CeRuPO (P4/nmm): calculated and measured properties

Band gap
- lab: 0 eV (a metal, no gap)
- calculated, DFT-PBE: 0.00 eV
- calculated, DFT (LDA): 0.00 eV
- calculated, DFT-PBEsol: 0.00 eV
- calculated, r²SCAN+rVV10: 0.00 eV
- calculated, DFT (r2SCAN): 0.00 eV

Lattice constant c
- lab: 8.256 Å (tetragonal ZrCuSiAs type, powder X-ray diffraction)
- calculated, DFT-PBEsol: 7.861 Å
- calculated, DFT-PBE: 8.024 Å

Net moment
- lab: 0.1075 μB (saturation moment per atom, tetragonal ZrCuSiAs type, single crystal, along c, 2 K, SQUID magnetization)
- calculated, DFT-PBEsol: 0.137 μB/atom
- calculated, DFT-PBE: 0.254 μB/atom
- calculated, r²SCAN+rVV10: 0.17 μB/atom
- calculated, DFT (r2SCAN): 0.18 μB/atom
- calculated, DFT (LDA): 0.12 μB/atom